Simulation summary

Q: What does DFT (r2SCAN) give for H5LaSr (Cc)?
A: The formation energy from the elements is -0.67 eV per atom.

Task: estimate the DFT (r2SCAN) result for diaspore-type gallium oxyhydroxide.
Answer: formation energy from the elements -1.72 eV per atom
As measured, it has a formation enthalpy of -1.827 eV/atom (powder, from solubility measurements and heat-capacity entropy).

Task: estimate the DFT (r2SCAN) result for Ni4ScSn (F-43m).
Answer: formation energy from the elements -0.38 eV per atom

Q: What does DFT (r2SCAN) give for cadmium sulphate (I4_1/a)?
A: The formation energy from the elements is -1.49 eV per atom.
Measurements on CdSO4 (Pmn21) find a formation enthalpy of -933.4 kJ/mol (single crystal, 298 K).

Q: What does DFT (r2SCAN) give for BNaO4Si (I-4)?
A: The formation energy from the elements is -2.72 eV per atom.

Q: What does r2SCAN+rVV10 give for titanium nitride fluoride (R-3m)?
A: The formation energy from the elements is -2.42 eV per atom.

Task: estimate the DFT (r2SCAN) result for N2TeTh2 (I4/mmm).
Answer: formation energy from the elements -2.08 eV per atom

Q: What does DFT (r2SCAN) give for MoO6Te (R-3)?
A: The formation energy from the elements is -1.45 eV per atom.